First-principles data

Calculations on ScGa7P8 (F-43m, no. 216) with r2SCANh yield an optical permittivity ε_opt of 9.02, a frequency of the softest optical mode at the Brillouin-zone center of 72 cm⁻¹ and a frequency of the highest optical mode at the Γ point (LO–TO splitting included) of 416 cm⁻¹.
Calculations on gallium (R-3c, no. 167) with a learned potential, harmonic, on a structure that the potential relaxed and DFT didn't yield a lowest Γ-point optical phonon frequency from a machine-learned potential (negative if imaginary) of 37 cm⁻¹, a maximum phonon frequency at Γ from a machine-learned interatomic potential (no NAC) of 194 cm⁻¹, a lowest cell-doubling zone-boundary phonon frequency (MLIP, imaginary modes shown as negative) of -25 cm⁻¹, a wavenumber of the largest imaginary mode from a machine-learned force field (written as negative, 0 if absent) of -25 cm⁻¹ and a highest phonon wavenumber calculated with a machine-learning force field of 194 cm⁻¹. Experimentally, Ga (Cmce) has a highest zone-centre phonon of 246 cm⁻¹ (Raman scattering).
Calculations on silicon dicarbide (P4_32_12, no. 96) with r2SCANh yield an optical permittivity ε_opt of 10.41, a frequency of the softest optical mode at the Brillouin-zone center of 234 cm⁻¹ and a frequency of the highest optical mode at the Γ point (LO–TO splitting included) of 970 cm⁻¹.
Calculations on NaNbO3 (P-31c) with r2SCANh yield an optical permittivity ε_opt of 3.70, a frequency of the softest optical mode at the Brillouin-zone center of -85 cm⁻¹ and a frequency of the highest optical mode at the Γ point (LO–TO splitting included) of 764 cm⁻¹.
Calculations on ZnTiO3 (Ima2) with r2SCAN yield a net magnetization of 0.00 Bohr magnetons per atom.
With PBEsol, we obtain for the (01-12) face of TiV2C3 (P-3m1, no. 164) a work function Φ of 4.15 eV.
Calculations on LiBa4CeCd4P7 (R3m, no. 160) with r2SCAN yield a ΔE_f of -0.98 eV/atom.
Calculations on Na2AgBi (Cmcm, no. 63) with r2SCAN+rVV10 yield a B_0 of 26 GPa.
With r2SCAN, we obtain for PbSn2O5 (Pbam, no. 55) a mean atomic volume of 14.2 Å³ per atom.
With strained cells' levels (r2SCAN, without spin-orbit coupling), we obtain for ThCoSb (F-43m, no. 216) (temperature: 900, bands: hse06, carriers: holes, doping: 19) a valence-band deformation potential of 1.5 eV.
Calculations on Ca3YO4 (I4/mmm, no. 139) with PBEsol yield a net magnetization of 0.00 Bohr magnetons per atom.
With HSE06, we obtain for ZnSnO2 (Pca2_1, no. 29) a mean atomic volume of 16.5 Å³ per atom.
With r2SCAN, we obtain for scandium monogermanide (Cmcm, no. 63) a net magnetization of 0.00 Bohr magnetons per atom.
With r2SCAN, we obtain for Ga2SiO5 (P-1, no. 2) (remark: the crystal is unstable) an exothermicity of the reaction with ice of 0.41 eV per molecule.
With PBE0, we obtain for KNaMg2H2F4 (Immm, no. 71) a computed band-gap energy of 7.56 eV.
Calculations on the (051) surface of CoNi2Si6 (Immm) (no spin) with r2SCAN yield a surface formation energy of 1.50 J m-2.
Calculations on Nb6NiAl (Pm-3, no. 200) with isotropic Eliashberg theory in PBEsol yield an isotropic Eliashberg T_c of 25.2 K.
Calculations on Zr5BSb3 (P6_3/mcm, no. 193) with PBEsol yield a net magnetization of 0.00 Bohr magnetons per atom.
Calculations on CaC6 (Cmmm, no. 65) with r2SCAN yield a mean atomic volume of 9.8 Å³ per atom.
Calculations on CuTa3O8 (Ibam, no. 72) with r2SCANh yield a mean atomic volume of 11.1 Å³ per atom.
With r2SCAN+U, we obtain for the (2-1-11) face of Sr3LaAgMn2O9 (P3, no. 143) a surface formation energy of 1.18 J m-2.
With r2SCAN+rVV10, we obtain for Si2OS3 (P-4n2) a ΔE_f of -1.29 eV/atom.
Calculations on Zn2AuInSn2Te8 (P-4, no. 81) with r2SCAN yield a ΔE_f of -0.32 eV/atom.
With r2SCAN, we obtain for marcasite-type iron diselenide a mean atomic volume of 16.4 Å³ per atom. Experiment gives FeSe2 (Pnnm) a volume of 16.52 Å³/atom (198 K, diffraction).